According to r²SCAN, Na2Be2SbAs in P-6m2 (1 + 1 superlattice) has an atomic volume of 20.9 A^3/atom.

According to r²SCAN, MgSO4 in Cmcm (at 7.5 GPa) has an atomic volume of 10.0 A^3/atom. Experimentally, MgSO4 (Cmcm) at ambient pressure has a volume of 11.03 Å³/atom (300 K, diffraction).

According to Hartree-Fock, LiAgGa2Te4 in I-4 has an atomic volume of 33.4 A^3/atom.

At the rVV10 level, alpha-N in Pa-3 (at 1 GPa) (remark: doubtful: two programs disagree under rVV10) shows an atomic volume of 17.4 A^3/atom.

At the HSE06 level, sodium yttrium indium oxide (Na$_2$YInO$_4$) in P2/m shows an atomic volume of 13.1 A^3/atom.

According to r²SCAN, ScHf2Cu3 in P4/mmm has an atomic volume of 16.8 A^3/atom.

According to r²SCAN+D3(BJ), Hf2S3Te in Pm has an atomic volume of 25.0 A^3/atom.

At the r²SCAN level, AlB2-type MnB2 in P6/mmm shows an atomic volume of 7.9 A^3/atom. Experimentally, MnB2 (P6/mmm) has a volume of 7.92 Å³/atom (diffraction).

At the r²SCAN level, lead cadmium tin selenide (PbCdSn$_2$Se$_4$) in C2/m shows an atomic volume of 27.0 A^3/atom.

At the BEEF-vdW level, the Pt-Rh-Au compound PtRh$_4$Au$_4$ in I4/mmm shows an atomic volume of 16.4 A^3/atom.

According to PBEsol, cadmium mercury sulfide (CdHgS$_2$) in C2 ((010) in-plane biaxial strain of +2.4%) has an atomic volume of 22.5 A^3/atom.

According to PET-MAD-S 1.6 (machine-learned potential), OP$_2$Zr$_2$ in C2/m ((100) in-plane biaxial strain of -3%) has an atomic volume of 18.1 A^3/atom.

At the BEEF-vdW level, iron copper nitride (FeCuN) in P4/nmm (at a pressure of 4 GPa) shows an atomic volume of 10.1 A^3/atom.

At the BEEF-vdW level, calcium indium oxide (Ca$_3$InO) in Pm-3m shows an atomic volume of 23.9 A^3/atom.

According to PBEsol, the Ti-V compound TiV$_2$ in Fd-3m has an atomic volume of 14.4 A^3/atom.

According to PET-OMAD-S (machine-learned potential), magnesium tantalum carbide (MgTa$_2$C) in R-3m has an atomic volume of 15.4 A^3/atom.

At the PBEsol level, Hg$_6$S$_3$SnTe$_4$ in Cm shows an atomic volume of 28.2 A^3/atom.

At the MEAM (force field) level, L12 TiCo3 in Pm-3m (-0.75% biaxial strain in the (001) plane) shows an atomic volume of 11.6 A^3/atom. Experiment gives unstrained TiCo3 (Pm-3m) a volume of 11.80 Å³/atom (diffraction).

According to LDA, MgSe$_4$Te$_2$Zn$_5$ in Cm has an atomic volume of 24.3 A^3/atom.

At the PBEsol level, Bi$_2$S$_3$SbSc$_6$ in C2/m shows an atomic volume of 20.9 A^3/atom.

At the r²SCAN level, aluminum gallium oxide (Al$_3$GaO$_6$) in Pc (ε_[010] = +1%, uniaxial) shows an atomic volume of 8.6 A^3/atom.

According to SevenNet-l3i5 (machine-learned potential), the Ti-Zn compound TiZn in P4/mmm (remark: doubtful: it relaxed to a cell whose proportions differ from the given one's by over 8%) has an atomic volume of 15.5 A^3/atom.

According to GFN1-xTB (tight binding), α-Sn ((001) in-plane biaxial strain of +1.2%) has an atomic volume of 34.7 A^3/atom. In experiments on unstrained Sn (Fd-3m), the volume is 34.19 Å³/atom (diffraction).

According to optB88-vdW, F$_3$OW in Cmcm ((100) in-plane biaxial strain of +1.6%) has an atomic volume of 13.0 A^3/atom.